Computed values

Formula, Space group, System, experiment, Theory, Remark, Result
Fe₅Al₄Si, #123, -, -, DFT (PBEsol), -, lattice constant a 2.813 Å; lattice constant c 14.17 Å; density 6.148 g/cm³; mean distance to the nearest neighbour 2.429 Å; shortest distance between two atoms 2.372 Å
Y₈C₄Bi, #12, "neutral point defect V(Y) (site 2 of 4), 26-atom cell, from the pure elements", -, DFT (PBEsol), -, formation energy 3.06 eV
Ba₂Ga₃Si(11-20) surface, #187, 8.6 Å film, -, BLYP, -, theoretical band gap 0.00 eV
NbWMo2, F-43m, -, -, hybrid DFT (HSE06), -, density of states within about 0.2 eV of the Fermi level 0.355 states/eV per atom; mean Fermi velocity 8.661 10⁵ m/s
NbWO₄, #109, -, -, r²SCAN+rVV10, -, density of states within about 0.4 eV of the Fermi level 0.316 states/eV per atom
Sc₅Hf₃N₈, #166, "point defect O(N) (next to 3 Hf and 3 Sc), 1 in 16", -, MACE-MPA-0 (machine-learned potential), -, substitution energy -1.70 eV
Mg3V2O8, Cmce, "H substituting for O (site 1 of 3), 1 in 16", -, AM05, -, net spin moment of the cell 1 μB; largest spin moment on one atom 0.789 μB
NiC₂N₂S₂, #12, -, "volume 15.96 Å³/atom (2 K, diffraction)", BEEF-vdW, -, volume 17.3 Å³ per atom
ZrPt₂Ag, #139, "point defect Ir(Pt), 1 in 16", -, DFT (r2SCAN), -, lattice constant a 4.121 Å; lattice constant c 7.903 Å; mean distance from the doped site to its 12 nearest neighbours 2.862 Å; change in volume per atom -0.100 %
ordered Zr₃Ga₀.₅Al₀.₅, #187, "neutral point defect V(Zr) (site 2 of 2), 24-atom cell", -, r²SCAN+SOC, -, density of states within about 0.4 eV of the Fermi level 0.889 states/eV per atom
Mg₃Ag₄Al, #139, "point defect Ca(Mg) (14-fold site), 1 in 15", -, DFT (LDA), -, density of states within about 0.4 eV of the Fermi level 0.256 states/eV per atom
Ba₂TiSnO₆, #225, "neutral point defect Snᵢ, 30-atom cell, from the pure elements", -, SCAN, doubtful: it includes the strain energy of another functional's geometry, formation energy 10.19 eV
TiNbSi, Ima2, -, -, TPSS, -, theoretical band gap 0.00 eV
BaNi3Zn2, P6/mmm, -, -, DFT (PBEsol), -, density of states within about 0.4 eV of the Fermi level 0.507 states/eV per atom
TlSe-type InGaTe2, I4/mcm, "Hf substituting for In, 1 in 8", -, hybrid DFT (HSE06), -, theoretical gap between filled and empty levels 0.000 eV
Ba₂NbMoO₆, #225, "point defect Sc(Mo), 1 in 4", -, PBEsol+DMFT, -, largest lasting moment of a d shell in the paramagnet 2.596 μB; largest instantaneous moment of a d shell 2.814 μB